Task: estimate the DFT (r2SCAN) result for the (201̄) surface plane of monoclinic Sm₂Mo₂C₃ in C2/m, monoclinic.
Answer: surface energy 1.91 J/m²

Task: estimate the hybrid DFT (HSE06) result for monoclinic TlNbO₄ in P2/c, monoclinic.
Answer: calculated band gap 3.56 eV

Task: estimate the PBEsol, from the optical spectrum result for cubic Al₃Se₄ in P4̄3m, cubic (wavelength: 633, thickness: 10).
Answer: plasma energy of the free electrons 3.93 eV

Q: What does DFT (r2SCAN) give for LuZr2N3 in Immm?
A: The energy of formation is -1.99 eV per atom.

Task: estimate the Boltzmann equation in r2SCAN+rVV10 result for trigonal Li₂HfP₂ in P3̄m1, trigonal (remark: without scattering by electrons).
Answer: ratio of the best direction's lattice thermal conductivity to the worst's at 300 K by the Boltzmann equation in r2SCAN 1.77, lattice thermal conductivity in its worst direction at 300 K by the Boltzmann equation in r2SCAN 5.46 W/(m K) and mean lattice thermal conductivity in r2SCAN with dispersion forces at 300 K 8.25 W/(m K)

Q: What does DFT (r2SCAN) give for Fe5Pt3 in Cmmm?
A: The bulk modulus is 201 GPa.

Q: What does DFT (r2SCAN) give for the (100) surface of LaVN3 in C2/m?
A: The surface energy is 0.81 J/m².

Task: estimate the r2SCAN+rVV10 result for monoclinic Sr₂YTaO₆ in P2₁/c, monoclinic.
Answer: shear modulus 81 GPa and Young's modulus 206 GPa

Q: What does DFT (PBEsol) give for hexagonal NbVInC in P6₃mc, hexagonal?
A: The bulk modulus is 171 GPa.

Q: What does r2SCAN, from the Fermi surface give for hexagonal ScZrN in P6̄m2, hexagonal?
A: The mean plasma frequency is 2.17 eV.

Task: estimate the the Boltzmann equation for a metal (r2SCAN, scaled by Ziman's formula, with PBEsol's spin-orbit correction) result for Hf₂SnC MAX phase.
Answer: phonon-limited resistivity at 77 K by Ziman's formula in r2SCAN, with any correction for spin-orbit coupling 2.79 μΩ cm

Measurements on CaO (Fm-3m) find a formation enthalpy of -634.9 kJ/mol (cubic, 298 K).
Q: What does r2SCAN+U+rVV10 give for lime (CaO)?
A: The energy of formation is -3.31 eV per atom.

Task: estimate the DFT (r2SCAN) result for D022 TiAl3 in I4/mmm.
Answer: mean ε2 of the transitions between bands from 800 to 2500 nm 17.1, mean absorption of a small sphere in water from 700 to 1350 nm 4.8 μm² per μm³ and mean absorption of a small sphere in water from 400 to 700 nm 8.7 μm² per μm³

Task: estimate the r2SCAN+rVV10 result for tetragonal Sc₅Sb₄S in I4/mmm, tetragonal.
Answer: bulk modulus 76 GPa

Task: estimate the DFT (PBEsol) result for tetragonal KCo₂P₂ in I4/mmm, tetragonal.
Answer: logarithmic mean energy of the phonons that couple 23.2 meV and product of λ and the phonons' mean square energy 163 meV²

Task: estimate the DFT (r2SCAN) result for the (110) surface plane of monoclinic La₂Pd₂Al in C2/c, monoclinic.
Answer: surface energy 1.04 J/m²

Task: estimate the an optimally tuned hybrid (PBE-based) result for chalcopyrite CuInS2 in I-42d.
Answer: tuned share of exact exchange at short range 24.7 % and spread of the Wannier function that it's tuned on 3.83 Å²

Task: estimate the HSE06, on the structure from r2SCAN+U result for tetragonal GeVO₄ in I4₁md, tetragonal.
Answer: electronic permittivity in HSE06 5.54

As measured, PuSb (Fm-3m) has a volume of 30.15 Å³/atom (diffraction).
Task: estimate the DFT (r2SCAN) result for tetragonal PuSb in P4/mmm, tetragonal.
Answer: volume 27.7 Å³ per atom

Task: estimate the DFT (r2SCAN) result for rhombohedral BaAlBO₄ in R3, rhombohedral.
Answer: net moment 0.00 μB per atom

Task: estimate the DFT (r2SCAN) result for tetragonal AgCuCdSiSe₄ in I4̄, tetragonal.
Answer: volume 23.9 Å³ per atom

Q: What does DFT (r2SCAN) give for Y3Pd5 in Cmcm?
A: The phonon-limited resistivity at 300 K along the best direction is 17.69 μΩ cm.

Q: What does r2SCAN, from the Fermi surface give for tetragonal CsCu₄Se₃ in P4/mmm, tetragonal?
A: The mean plasma frequency is 2.10 eV.

Q: What does r2SCAN+DMFT at 600 K with a fixed double counting, paramagnetic, with an assumed rate for phonons give for CoNiSi in Pnma (double counting: fixed, kelvin: 600) (remark: with mostly assumed scattering)?
A: The paramagnet's Seebeck coefficient at 600 K by DMFT is -26 μV/K.